Computed values

According to HISS, the (101) surface of Ru2CoAl2 (I4/mmm) (9.0 Å film) (remark: doubtful: it includes the strain energy of another functional's geometry) has a surface energy of 2.60 J/m2.
According to BEEF-vdW, ordered Ag$_4$Al$_{1.5}$Ga$_{1.5}$ (#6) (remark: doubtful: it includes the strain energy of another functional's geometry) has an energy of mixing from Ag4Al3 and Ag4Ga3 in the R3m structure of 8.167 meV/atom.
According to HSE06 hybrid DFT, the point defect Cl$_{\mathrm{Se}}$ (site 1 of 2) in SnHgCu$_2$SSe$_3$ (Cm) (sublattice concentration 1/12) has a calculated widest gap near the Fermi level of 0.219 eV and a calculated gap between filled and empty levels of 0.000 eV.
According to vdW-DF-cx, HfCrP (Pnma) has a net magnetic moment of 0.28 μB/atom.
According to r2SCAN meta-GGA, a Ta dopant on a Nb site (TaNb) (site 1 of 2) in Nb$_2$WMo$_4$ (#160) (1-in-8 replacement) has a substitution energy of -0.13 eV.
According to mTASK, the (001) surface of OsAl2 (I4/mmm) (16.6 Å film) has a calculated band gap of 0.00 eV.
At the r2SCAN meta-GGA level, a (11-20)-oriented ordered Mg$_{0.5}$Cd$_{0.5}$Se$_{0.75}$Te$_{0.25}$ surface (#160) (6.5 Å thin film) shows a calculated band gap of 2.31 eV.
According to DFT (PBEsol), Mg$_2$Rh (#63) has a volume of 16.2 Å³/atom.
At the HSE06 hybrid DFT level, BeO (#216) shows a volume of 6.8 Å³/atom. Measurements on BeO (P63mc) find a volume of 6.90 Å³/atom (diffraction).
According to r2SCAN meta-GGA, a Si dopant on an As site (SiAs) in Ba$_2$As (#62) (1-in-8 replacement) has a density of states within about 0.4 eV of the Fermi level of 0.691 states/eV per atom.
At the SevenNet-0 (machine-learned potential) level, the (100) surface of Sr2IrO3 (Immm) (7.3 Å film) shows a surface energy of 0.89 J/m2.
According to HSE06 hybrid DFT, a (10-11) thin film of MgPd$_6$Ga$_8$ (roughly 12 angstroms thick, using the ordered phase's crystallographic axes) has a density of states within about 0.2 eV of the Fermi level of 0.238 states/eV per atom.
At the optB88-vdW level, Ge substituting for C (site 1 of 3) in Zr6C5 (C2/m) (1 in 15) shows a density of states within about 0.4 eV of the Fermi level of 0.309 states/eV per atom.
According to DFT (PBEsol), a Zn dopant on an Al site (ZnAl) in La$_2$Ni$_4$AlP$_3$ (#115) (1-in-4 replacement) has a density of states within about 0.4 eV of the Fermi level of 0.571 states/eV per atom.
According to DFT (PBEsol), Sn substituting for Ge in CaLaPd4Ge2 (P-6m2) (1 in 8) has a density of states within about 0.4 eV of the Fermi level of 0.573 states/eV per atom.
According to DFT-LDA, Mn$_2$CoSn (#216) has a density of states within about 0.4 eV of the Fermi level of 1.252 states/eV per atom, a spin polarisation near the Fermi level of -28.44 % and a largest spin moment on one atom of 3.001 μB.
At the r2SCAN meta-GGA level, a Bi dopant on a Ta site (BiTa) in TaPd$_2$ (#71) (1-in-9 replacement) shows a lattice constant a of 2.965 Å, a lattice constant b of 3.781 Å, a lattice constant c of 8.485 Å, a mean distance from the doped site to its 12 nearest neighbours of 2.875 Å and a change in volume per atom of 2.039 %.
At the HSE06 hybrid DFT level, a (10-10) thin film of Co$_3$AuSn$_2$ (~11 Å thick, indexed on the ordered crystal's axes, outermost Sn replaced by Si) (remark: doubtful) shows a work function of 4.54 eV.
According to DFT (PBEsol), Pd substituting for Co in TiCoNiZn (F-43m) (1 in 8) has a lattice constant a of 5.787 Å, a mean distance from the doped site to its 8 nearest neighbours of 2.570 Å and a change in volume per atom of 1.555 %.
At the OFR2 level, ordered MgMo$_{0.5}$W$_{0.5}$N$_2$ (#12) (remark: doubtful: it includes the strain energy of another functional's geometry) shows a formation energy of -1.12 eV/atom.
According to HSE06 hybrid DFT, Bi substituting for Cd in Ag2CdSiS4 (Pmn21) (1 in 4) has a lattice constant a of 7.822 Å, a lattice constant b of 7.019 Å, a lattice constant c of 6.679 Å, a mean distance from the doped site to its 4 nearest neighbours of 2.847 Å and a change in volume per atom of 1.785 %.
At the DFT (PBEsol) level, a (100)-oriented VMo$_5$ surface (#65) (4.4 Å thin film) shows a surface energy of 3.07 J/m2.
At the OFR2 level, ordered Hf$_{1.5}$Zr$_{1.5}$C$_2$N (#164) shows a density of states within about 0.4 eV of the Fermi level of 0.190 states/eV per atom.
At the r2SCAN meta-GGA level, a (0001) thin film of V$_3$Ru$_2$Fe$_2$ (roughly 12 angstroms thick, using the ordered phase's crystallographic axes) (remark: doubtful) shows a density of states within about 0.2 eV of the Fermi level of 0.601 states/eV per atom, a spin polarisation near the Fermi level of -0.66 % and a largest spin moment on one atom of 2.837 μB.